Calculated properties

Compound & Space group & lab value & Method & V/N [A^3/atom] \\
\hline
Sc6NiSbTe & P-6 & - & PBE & 21.9 \\
YCuTeS & P2_1/c & - & r²SCAN+D4 & 21.4 \\
Rb2AgTaS4 & I-4 & Rb2AgTaS4 (Fddd): volume 29.64 Å³/atom (diffraction) & HSEsol & 29.2 \\
KAg6F3 & R-3m & - & r²SCAN & 18.0 \\
LiLuO2 & R-3m & - & PBE & 11.8 \\
Sn5Sb2Te8 & R-3m & - & r²SCAN+rVV10 & 32.4 \\
LiMoF4 & Pbcn & - & r²SCAN+U & 11.8 \\
CsSnAsSe3 & R3m & - & r²SCAN+rVV10 & 33.3 \\